Q: What does TM give for Ni₂Si₂Zr [No. 139]?
A: The volume is 13 Å³/atom.
In experiments on it, the volume is 13.61 Å³/atom (diffraction).

Task: estimate the vdW-DF2 result for InAl3N2As2 [P3m1] (+1% biaxial strain in the (11-20) plane).
Answer: volume 19 Å³/atom

Task: estimate the B3LYP result for CN [No. 58] (uniaxial strain ε = +1% along [010]).
Answer: volume 6 Å³/atom

Task: estimate the vdW-DF2 result for AuBrO₂Sr₂ [No. 166].
Answer: volume 25 Å³/atom